DFT (PBE) predicts that a sheet of PtSSe (remark: doubtful) has an electron affinity of 4.75 eV.
MACE-MPA-0 (machine-learned potential) gives a neutral vacant Al site in MnFe2Al (space group Immm, no. 71) (under +0.75% of biaxial strain in the (100) plane ({110} on the underlying cubic axes), 32-atom cell, from the pure elements) a formation energy of 3.00 eV.
r2SCAN meta-GGA predicts that neutral interstitial As in rock-salt scandium monoarsenide (space group Fm-3m, no. 225) (32-atom cell, As-rich) (remark: doubtful: it includes the strain energy of another functional's geometry) has a formation energy of 5.16 eV.
DFT (PBE) gives a (11-20)-oriented surface of wurtzite indium(III) antimonide (space group P6_3mc, no. 186) (4.7 Å film) a mean distance to the nearest neighbour of 2.820 Å, a distance between the film's outermost nuclei of 2.948 Å and a shortest distance between two atoms of 2.820 Å.
r2SCAN meta-GGA gives Hf substituting for Zr in rutile-type zirconium oxide (1 in 8) a lattice constant a of 4.864 Å, a lattice constant c of 3.253 Å, a mean distance from the doped site to its 6 nearest neighbours of 2.092 Å and a change in volume per atom of -0.295 %.
PET-OMat-S+D3(BJ) (machine-learned potential) gives ordered In0.5Ga0.5Se (space group P-3m1, no. 164) a shear modulus (Hill average) of 15.59 GPa, a Young's modulus (Hill average) of 39.80 GPa, an elastic constant C11 of 72.03 GPa, an elastic constant C12 of 24.16 GPa, an elastic constant C13 of 11.76 GPa and an elastic constant C33 of 41.38 GPa.
AM05 gives Cs2SiCl6 (space group Fm-3m, no. 225) (remark: doubtful: it includes the strain energy of another functional's geometry) a formation energy of -1.55 eV/atom.
DFT (PBEsol) gives loellingite iron diarsenide a volume of 14.8 Å³/atom. In the lab, it shows a volume of 15.19 Å³/atom (diffraction).
DFT (PBEsol) predicts that a neutral Ti-on-Zr antisite in ZrTiNbN3 (space group Imm2) (30-atom cell) has a density of states within about 0.4 eV of the Fermi level of 0.411 states/eV per atom.
DFT-LDA gives boron thiophosphate (space group I-4, no. 82) (remark: doubtful) a hole mass (harmonic mean over directions) of 0.520 m_e.
HSE06 hybrid DFT gives a two-dimensional (2D) nanosheet of BiScSeTe2 an ionization potential of 5.66 eV.
PBEsol0 predicts that defect chalcopyrite zinc gallium telluride has a computed band gap of 2.32 eV. Experiment gives it a band gap of 1.35 eV (defect chalcopyrite, 298 K).
DFT (PBEsol) predicts that ordered Hf0.5Ti0.5Te2 (space group P-3m1, no. 164) has a density of states within about 0.4 eV of the Fermi level of 0.384 states/eV per atom.
PET-OMat-S (machine-learned potential) gives AgCu2Sn (space group Ama2, no. 40) a lowest optical phonon at the zone centre (negative if imaginary) of 48.42 cm⁻¹.
DFT-LDA gives TiPtSe2Te2 (space group Cm, no. 8) a density of states within about 0.2 eV of the Fermi level of 0.246 states/eV per atom.
HSE06@PBE gives a (100)-oriented surface of Cd3SeTe2 (space group I-4m2, no. 119) (9.0 Å film) an electron affinity of 3.76 eV.